First-principles data

With r2SCAN, we obtain for Y2SbSe in R-3m an elastic Debye temperature of 301.7 K.
With PBEsol, we obtain for Ir2CuAl in No. 123 an elastic Debye temperature of 377.0 K.
Calculations on Pt2AuCu2 in No. 12 with EAM (force field) yield an elastic Debye temperature of 243.7 K.
With PBEsol, we obtain for Sr2PdPtSb2 in Pc an elastic Debye temperature of 209.8 K.
Calculations on Li3AgCl4 in No. 160 with PBEsol yield an elastic Debye temperature of 185.0 K.
With PBEsol, we obtain for V6Al2C in No. 71 an elastic Debye temperature of 563.0 K.
With PBEsol, we obtain for Sr3PdAs4 in No. 71 an elastic Debye temperature of 245.1 K.
With HSE06, we obtain for ZrRhPdAu in No. 47 an elastic Debye temperature of 353.3 K.
With PBEsol, we obtain for AgAlCl3Br in P1 an elastic Debye temperature of 110.3 K.
With PBEsol, we obtain for HfTaNbSi6 in No. 3 an elastic Debye temperature of 566.9 K.
With PBEsol, we obtain for PdAuAgCu in No. 119 an elastic Debye temperature of 242.8 K.
Calculations on TiNbMoGa in No. 99 with PBEsol yield an elastic Debye temperature of 416.0 K.
With PBEsol, we obtain for TiIrGe in No. 187 an elastic Debye temperature of 364.8 K. Measurements on TiIrGe (Pnma) find a Debye temperature of 399 K (polycrystal, calorimetric, T^3 term of low-temperature specific heat).
Calculations on Cu2PbS2Se in Imm2 with PBEsol yield an elastic Debye temperature of 196.3 K.
With HSE06, we obtain for Mg5S3SeTe in No. 44 an elastic Debye temperature of 290.4 K.
Calculations on AlBNP in Pmc21 with r2SCAN yield an elastic Debye temperature of 831.7 K.
Calculations on Zr2Ni2Sn in No. 65 with PBEsol yield an elastic Debye temperature of 353.3 K.
With PBEsol, we obtain for hafnium germanate in No. 12 an elastic Debye temperature of 318.3 K.
Calculations on La2TaNb3Co4 in No. 21 with PBEsol yield an elastic Debye temperature of 300.1 K.
Calculations on Al4CO4 in I-4 with HISS yield an elastic Debye temperature of 729.8 K.
Calculations on PbCaF4 in No. 141 with PBEsol yield an elastic Debye temperature of 302.6 K.
Calculations on Cs2Rb2BeAs2 in R-3m with PBEsol yield an elastic Debye temperature of 125.9 K.
Calculations on trigonal dititanium carbide in No. 166 with r2SCAN yield an elastic Debye temperature of 543.6 K.
Calculations on BaAg2 in No. 191 with HSEsol yield an elastic Debye temperature of 168.7 K.
Calculations on InGa2Al3P6 in No. 25 with PET-OMAD-S (machine-learned potential) yield an elastic Debye temperature of 410.7 K.
With LDA, we obtain for ordered ScTe0.5Se0.5 in No. 187 an elastic Debye temperature of 351.7 K.
Calculations on TiV2O4 in Imma with PBEsol yield an elastic Debye temperature of 435.2 K.
Calculations on RbZnAs in No. 194 with vdW-DF-cx yield an elastic Debye temperature of 230.3 K.
Calculations on ordered Ba0.25Sr0.75S in No. 123 with PBEsol yield an elastic Debye temperature of 308.5 K.
With PBEsol, we obtain for InPbSb2 in No. 166 an elastic Debye temperature of 168.0 K.
With PBEsol, we obtain for GaAl3BAs5 in R3m an elastic Debye temperature of 382.5 K.
With PBEsol, we obtain for CaZn2Al in No. 166 an elastic Debye temperature of 322.6 K.